Calculated properties

Within r2SCAN+rVV10, triclinic TiLi2Cs2O4 (space group P-1, No. 2) is found to have a volume per atom of 16.6 Å³/atom.

Within hybrid DFT (HSE06), orthorhombic ordered Ba0.5Ca0.5TiO3 (space group Amm2, No. 38) is found to have a volume per atom of 12.8 Å³/atom.

monoclinic Y3C (space group C2/m, No. 12) was studied in rev-vdW-DF2, where its volume per atom equals 24.9 Å³/atom.

Within r2SCAN+rVV10, MgAl2SiN4 (space group Pmn21) is found to have a volume per atom of 10.5 Å³/atom.

monoclinic Ge2SbTe4 (space group C2/m, No. 12) was studied in r2SCAN+rVV10, where its volume per atom equals 30.1 Å³/atom.

Within HSEsol, In2GeTe (space group I-42d) is found to have a volume per atom of 31.6 Å³/atom.

Within rev-vdW-DF2, orthorhombic SnGa2MgN4 (space group Pmn21, No. 31) is found to have a volume per atom of 12.8 Å³/atom.

Within DFT (r2SCAN), orthorhombic ZnIrHf (space group Pnma, No. 62) is found to have a volume per atom of 16.8 Å³/atom.

Nb5W3 (space group P4/mmm) was studied in DFT (r2SCAN), where its volume per atom equals 17.1 Å³/atom.

trigonal Sc2La2O (space group P-3m1, No. 164) was studied in DFT (r2SCAN), where its volume per atom equals 23.1 Å³/atom.

rhombohedral Sr3B2O6 (space group R-3c, No. 167) was studied in DFT (r2SCAN), where its volume per atom equals 13.5 Å³/atom. Experiment gives it a volume of 13.48 Å³/atom (diffraction).

tetragonal SnHgCuAgS4 (space group I-4, No. 82) was studied in DFT (r2SCAN), where its volume per atom equals 22.9 Å³/atom.

monoclinic SnHgCu2Te2S2 (space group C2, No. 5) was studied in r2SCAN+rVV10, where its volume per atom equals 25.1 Å³/atom.

Within r2SCAN+rVV10, orthorhombic HgBaS2 (space group Pmc21, No. 26) is found to have a volume per atom of 27.8 Å³/atom. Measurements on it find a volume of 27.86 Å³/atom (296 K, diffraction).

Within DFT (r2SCAN), tetragonal ScPrGe (space group I4/mmm, No. 139) is found to have a volume per atom of 25.3 Å³/atom.

Within DFT (r2SCAN), ZnBeO2 (space group Pna21) is found to have a volume per atom of 9.0 Å³/atom.

orthorhombic V2Sr3O8 (space group Cmce, No. 64) was studied in hybrid DFT (HSE06), where its volume per atom equals 15.1 Å³/atom. When V2Sr3O8 (R-3m) is measured, the volume is 14.10 Å³/atom (diffraction).

Within r2SCAN+U, Mg8V5O16 (space group P-1) is found to have a volume per atom of 10.2 Å³/atom.

Within r2SCAN+rVV10, orthorhombic PtZn2O4 (space group Imma, No. 74) is found to have a volume per atom of 11.1 Å³/atom.

cubic Bi3SrBa4O12 (space group Im-3m, No. 229) was studied in DFT (r2SCAN), where its volume per atom equals 16.6 Å³/atom.

rhombohedral PdRu3Nd2 (space group R-3m, No. 166) was studied in DFT (r2SCAN), where its volume per atom equals 18.7 Å³/atom.

cubic perovskite NbBaO3 was studied in r2SCAN+rVV10, where its volume per atom equals 13.7 Å³/atom. When NbBaO3 (Pm-3m) is measured, the volume is 13.18 Å³/atom (diffraction).

rhombohedral SmNaTe2 (space group R-3m, No. 166) was studied in DFT (r2SCAN), where its volume per atom equals 32.8 Å³/atom.

monoclinic Zn3Rb2O4 (space group C2/c, No. 15) was studied in DFT (r2SCAN), where its volume per atom equals 15.4 Å³/atom.

Within DFT (r2SCAN), tetragonal TaY4N5 (space group I4, No. 79) is found to have a volume per atom of 13.7 Å³/atom.

alpha-WB (space group I41/amd, No. 141) was studied in DFT (LDA), where its volume per atom equals 10.1 Å³/atom. In the lab, WB (I41/amd) shows a volume of 10.27 Å³/atom (diffraction).

Within DFT (r2SCAN), trigonal Cd5Li2O5 (space group P3m1, No. 156) is found to have a volume per atom of 12.9 Å³/atom.

Within DFT (r2SCAN), rhombohedral GaRu4Mn2Ge (space group R-3m, No. 166) is found to have a volume per atom of 13.3 Å³/atom.

Within DFT (r2SCAN), orthorhombic Ga4Cu4Ti3 (space group Immm, No. 71) is found to have a volume per atom of 14.5 Å³/atom.

rock-salt YTe was studied in DFT (r2SCAN), where its volume per atom equals 29.3 Å³/atom. When it is measured, the volume is 28.57 Å³/atom (diffraction).

Ni7Ge4 (space group Imm2) was studied in DFT (r2SCAN), where its volume per atom equals 12.0 Å³/atom.

olivine FePO4 (space group Pnma) was studied in r2SCAN+U, where its volume per atom equals 11.5 Å³/atom. In experiments on it, the volume is 11.32 Å³/atom (diffraction).